Simulation summary

crystal; space group; case; method; remark; result; experimental value
ScInAl₂N₄; Cm; -; LAK; -; conduction-band effective mass 0.67 m₀; -
zinc-blende beryllium selenide; F4̄3m; -; DFT (PBEsol); -; V/N 16.9 Å³/atom; -
BaCu₂Sn; R3̄m; -; rev-vdW-DF2; -; "DOS within ~0.2 eV of EF 0.386 states/eV per atom; ⟨vF⟩ 6.399 10⁵ m/s"; -
CaMg₂Bi₂; P3̄m1; (0001)-plane biaxial strain: -1.5%; r2SCAN meta-GGA; -; "lattice parameter along the a axis 4.676 angstrom; c 7.770 angstrom; volumetric mass density 5.718 g/cm3; mean NN distance 2.967 angstrom; shortest Bi–neighbor distance in the first coordination shell 2.884 angstrom; longest Bi–neighbour distance in the first coordination sphere 3.295 angstrom"; unstrained CaMg2Bi2 (Al2CaSi2 type, P-3m1): a = 4.73, c = 7.68 Å (X-ray diffraction), density 5.8 g/cm³ (direct density measurement)
In2GaAs3; I-4m2; -; r2SCAN meta-GGA; -; "volumetric mass density 5.472 g/cm3; mean NN distance 2.561 angstrom; lattice parameter along the a axis 4.207 angstrom; c 17.97 angstrom; avg. NN distance at the As site (4 neighbors) 2.584 angstrom"; -
PdPtZn₁₀; C2/m; -; r2SCAN meta-GGA; -; "lattice parameter along the a axis 7.718 angstrom; cell parameter along the b axis 7.409 angstrom; c 6.151 angstrom; volumetric mass density 9.498 g/cm3; mean NN distance 2.674 angstrom; cell angle beta (conventional cell) 108.2 degrees"; -
K₂Li₂SSe; P4mm; -; HSE06 hybrid DFT; -; theoretical min. direct gap 3.820 eV; -
Ruddlesden-Popper Ba2ZrO4; I4/mmm; -; PBE0; -; theoretical bandgap energy 5.36 eV; -
HfVZn; P4/nmm; -; WC; -; DOS within ~0.2 eV of EF 1.121 states/eV per atom; -
chromium disilicide; I4/mmm; -; DFT (PBEsol); without LO-TO splitting; highest Γ-point phonon frequency 492 cm⁻¹; CrSi2 (P6222): highest zone-centre phonon 456 cm⁻¹ (the highest Raman-active mode, at 295 K, by Raman spectroscopy, on a single crystal)
Pb₂CdSSe₂; Imm2; -; r2SCAN meta-GGA; -; min. optical phonon freq. at Γ (imag. as negative) -31.06 cm⁻¹; -
Sr2CaSe3; P-3m1; -; r2SCAN meta-GGA; -; "min. optical phonon freq. at Γ (imag. as negative) 79.94 cm⁻¹; κl,avg (300 K) 8.191 W m⁻¹ K⁻¹; 300 K lattice thermal conductivity (LTC) transverse to the c axis 8.243 W m⁻¹ K⁻¹; κL along the c axis at room temperature 8.087 W m⁻¹ K⁻¹; isotropic average of the lattice thermal conductivity tensor at room temperature in the absence of isotopic disorder 8.623 W m⁻¹ K⁻¹"; -
IrSb; P63/mmc; +2.4% uniaxial strain along [1-100]; HSE06 hybrid DFT; -; V/N 19.4 Å³/atom; -
GaAl₂As₂Bi; Cm; -; DFT (PBEsol); -; heat of formation -0.19 eV per atom; -
BaSrZn4O6; C2/m; -; rigid-ion Morse (force field); -; bulk modulus K 121 GPa; -
SnSi₃; P6̄m2; +0.5% strain applied along the [0001] axis; mBEEF; -; V/N 23.4 Å³/atom; -